DFT results

- Li6VSe4Br3 [R3]: DFT-HSE06 computed smallest direct band-gap energy Eg,dir 2.65 eV
- CuAgP4 [Pc]: DFT-HSE06 computed smallest direct band-gap energy Eg,dir 1.59 eV
- CuBe2BS4 [I-42m]: r²SCAN+rVV10 computed smallest direct band-gap energy Eg,dir 2.71 eV
- GaGeO3 [P-31m]: DFT-HSE06 computed smallest direct band-gap energy Eg,dir 3.86 eV
- shandite-type Co3InSnS2: DFT-HSE06 computed smallest direct band-gap energy Eg,dir 0.83 eV
- Cs2Rb3KTa2O8 [R3]: PBE0 computed smallest direct band-gap energy Eg,dir 5.67 eV, density 4.49 g/cm³, E_hull (compound itself excluded from the hull) 23 meV/atom
- HfO2 [Pbca]: DFT-HSE06 computed smallest direct band-gap energy Eg,dir 5.66 eV; vs expt.: HfO2 (monoclinic, P21/c): smallest direct gap = 5.61 eV (powder, 300 K, diffuse reflectance)
- MgAl2SnSb4 [I-4]: DFT-HSE06 computed smallest direct band-gap energy Eg,dir 0.98 eV
- YTiO3 [Pnma]: r²SCAN+U computed smallest direct band-gap energy Eg,dir 1.65 eV; vs expt.: YTiO3 (orthorhombic perovskite, Pnma): band gap = 1.0 eV (Mott gap)
- AgBeAuGeTe4 [I-4]: HSE06+D3 computed smallest direct band-gap energy Eg,dir 1.05 eV, density 6.94 g/cm³, E_hull (compound itself excluded from the hull) 47 meV/atom
- CdAl2SnSb4 [I-4]: DFT-HSE06 computed smallest direct band-gap energy Eg,dir 0.79 eV
- FrLuO2 [Pbca]: DFT-HSE06 computed smallest direct band-gap energy Eg,dir 4.29 eV
- rock-salt CdO: DFT-HSE06 computed smallest direct band-gap energy Eg,dir 2.27 eV, computed Eg (with SOC) 0.88 eV, density 8.18 g/cm³, E_hull (compound itself excluded from the hull) -302 meV/atom; vs expt.: smallest direct gap = 2.3 eV (rocksalt, optical band gap), optical gap = 2.5 eV (direct), density = 8150 kg/m³ (cubic, 298 K)
- CsYMnS3 [Cmcm]: DFT-HSE06 computed smallest direct band-gap energy Eg,dir 3.17 eV
- CaZrSiF2 [P3m1]: DFT-HSE06 computed smallest direct band-gap energy Eg,dir 1.72 eV, computed Eg (with SOC) 1.18 eV
- NaPbZrVO6 [R3m]: DFT-HSE06 computed smallest direct band-gap energy Eg,dir 3.16 eV
- HfZrO4 [Pmma]: DFT-HSE06 computed smallest direct band-gap energy Eg,dir 5.69 eV, density 6.53 g/cm³, E_hull (compound itself excluded from the hull) 14 meV/atom
- MgP3Te [P21]: DFT-HSE06 computed smallest direct band-gap energy Eg,dir 0.89 eV, computed Eg (with SOC) 0.89 eV
- Zn4Te3Se [P-43m]: DFT-HSE06 computed smallest direct band-gap energy Eg,dir 2.08 eV
- beta-TaON [P21/c]: DFT-HSE06 computed smallest direct band-gap energy Eg,dir 3.38 eV; vs expt.: smallest direct gap = 2.67 eV (powder, optical)
- Ca3Mg6Ge2Si3 [P63/m]: DFT-HSE06 computed smallest direct band-gap energy Eg,dir 0.74 eV
- CsSbTeSe3 [P-1]: DFT-HSE06 computed smallest direct band-gap energy Eg,dir 1.67 eV, computed Eg (with SOC) 1.47 eV
- PbYBiZrO6 [P4bm]: DFT-HSE06 computed smallest direct band-gap energy Eg,dir 2.93 eV
- Sb2Se3 [P21/m]: DFT-HSE06 computed smallest direct band-gap energy Eg,dir 0.84 eV; vs expt.: Sb2Se3 (orthorhombic, Pnma): smallest direct gap = 1.17 eV (298 K)
- K2NaSbSeS3 [Pnma]: r²SCAN+rVV10 computed smallest direct band-gap energy Eg,dir 2.09 eV
- MgTlSb [P4/nmm]: DFT-HSE06 computed smallest direct band-gap energy Eg,dir 1.23 eV
- Cu2AgSnP7 [P21/m]: DFT-r2SCAN computed smallest direct band-gap energy Eg,dir 0.86 eV
- TmHO [P-43m]: DFT-HSE06 (remark: 4f levels left out) computed smallest direct band-gap energy Eg,dir 4.15 eV, computed Eg (with SOC) 4.12 eV
- ZnTiO3 [Ima2]: DFT-HSE06 computed smallest direct band-gap energy Eg,dir 3.44 eV; vs expt.: ZnTiO3 (R-3): band gap = 3.1 eV
- ZnInGaSnO6 [R3]: DFT-HSE06 computed smallest direct band-gap energy Eg,dir 3.32 eV, density 6.95 g/cm³
- LaOSe [Cmce]: DFT-HSE06 computed smallest direct band-gap energy Eg,dir 2.28 eV
- MgCo2O4 [Fd-3m]: r²SCAN+U+rVV10 computed smallest direct band-gap energy Eg,dir 2.83 eV